At the HSE06 level, CdSe (Fm-3m) (+1% biaxial strain in the (001) plane) (remark: without LO-TO splitting) shows a top optical phonon of 96 cm-1. As measured, unstrained CdSe (wurtzite, P63mc) has a zone-centre TO phonon of 172 cm⁻¹ (single crystal, E1).
According to HSE06, CaIrRuGe2 (I-4m2) (on the lattice of CaCoRuGe2) has a lowest optical phonon at the zone centre (negative if imaginary) of 139.3 cm⁻¹.
At the PET-OMat-S (machine-learned potential) level, Al4BNAs4 (#160) shows a shear modulus (Hill average) of 40.35 GPa, a Young's modulus (Hill average) of 104.2 GPa, an elastic constant C11 of 127.9 GPa, an elastic constant C12 of 57.05 GPa, an elastic constant C13 of 47.65 GPa and an elastic constant C33 of 195.2 GPa.
At the TM level, C15 Ni2Y shows a volume of 14.9 Å³/atom. Measurements on it find a volume of 15.43 Å³/atom (diffraction).
At the rVV10 level, Mg3Cu2Rh (#123) shows a volume of 15.6 Å³/atom.
At the r²SCAN level, Ag4HfMg (#65) (remark: without LO-TO splitting) shows a top optical phonon of 231 cm-1.
At the r2SCAN+rVV10 level, SnCaO3 (#148) (remark: doubtful: it includes the strain energy of another functional's geometry) shows an energy of formation of -2.62 eV/atom.
At the r2SCAN+D3(BJ) level, Y2H2SeS3 (Pm) (+0.75% uniaxial strain along [010]) shows a longest distance from Se to its first shell of neighbours of 2.890 Å and a mean transverse strain of -0.173 %.